Calculated properties

Crystal & Space group & Case & Functional & Remark & Highest optical phonon frequency at Γ [cm-1] & experiment \\
\hline
In3Sn2 & P-3m1 & - & DFT (PBEsol) & without LO-TO splitting & 118 & - \\
In3Al2P4As & Imm2, orthorhombic & - & DFT (PBEsol) & without LO-TO splitting & 416 & - \\
LiCu3TiTe4 & P-43m & +3% biaxial strain in the (111) plane & HSEsol+SOC & without LO-TO splitting & 303 & - \\
infinite-layer CaCuO2 & - & -1.5% axial strain in the [110] direction & DFT-LDA & without LO-TO splitting & 654 & CaCuO2 (infinite-layer, P4/mmm): highest zone-centre phonon 573 cm⁻¹ (film, 300 K, infrared reflectivity) \\
tetragonal GeO2 & - & +1.5% shear deformation between [001] and [110] & r2SCAN+D3(BJ) & without LO-TO splitting & 864 & unstrained GeO2 (rutile-type, P42/mnm): highest zone-centre phonon 873 cm⁻¹ (300 K, micro-Raman spectroscopy) \\
Si2S3O & C2, monoclinic & +3% biaxial strain in (010), no Poisson relaxation & HSE12s & without LO-TO splitting & 989 & - \\
Zr4SiC2S & P-6m2, hexagonal & - & DFT (PBEsol) & without LO-TO splitting & 573 & - \\
BaN2 & C2/c, monoclinic & with the lattice vectors of RaN2 & HSEsol & without LO-TO splitting & 1685 & - \\
Ca2PtAuN & P4/mmm & - & SevenNet-l3i5 (machine-learned potential) & without LO-TO splitting & 802 & - \\
InAlS3 & R3c, rhombohedral & -3% axial strain in the [0001] direction & DFT (PBEsol) & without LO-TO splitting & 379 & - \\
ordered PbS0.2Te0.8 & R3m, rhombohedral & - & HSE06 hybrid DFT & without LO-TO splitting & 209 & - \\
InAl5As3P3 & P3m1 & -3% biaxial strain in the (0001) plane & GFN1-xTB (tight binding) & without LO-TO splitting & 442 & - \\
Zr4TiGa & P4/mmm & - & DFT (PBEsol) & without LO-TO splitting & 223 & - \\
C2Cl4S2 & P2_1/c, monoclinic & 3 GPa & rVV10 & without LO-TO splitting & 797 & - \\
Ag3Sb & Pmmn, orthorhombic & +2.25% (010) biaxial strain & PET-OMat-S (machine-learned potential) & without LO-TO splitting & 140 & - \\
Ta2Ti2C3 & R3m, rhombohedral & - & DFT (PBEsol) & without LO-TO splitting & 677 & - \\
MgYZnGa & F-43m, cubic & with the lattice vectors of MgYAuGa & r2SCAN meta-GGA & without LO-TO splitting & 208 & - \\
VCu2 & Immm, orthorhombic & - & r2SCAN meta-GGA & without LO-TO splitting & 266 & - \\
WMo2Si6 & C222, orthorhombic & - & PET-OMAD-S (machine-learned potential) & without LO-TO splitting & 409 & - \\
ZrPd3Au2 & Cmmm, orthorhombic & -2% (001) biaxial strain & HSE06 hybrid DFT & without LO-TO splitting & 203 & - \\
La2PdCu & Amm2 & - & HSE06 hybrid DFT & without LO-TO splitting & 128 & - \\
SrS3 & Aea2, orthorhombic & with the lattice vectors of BaS3 & r2SCAN meta-GGA & without LO-TO splitting & 471 & - \\
Sn4S7Se & R3m & - & PET-OMat-S (machine-learned potential) & without LO-TO splitting & 301 & - \\
Rb2ZrCl2Br4 & C2/m, monoclinic & - & DFT (PBEsol) & without LO-TO splitting & 305 & - \\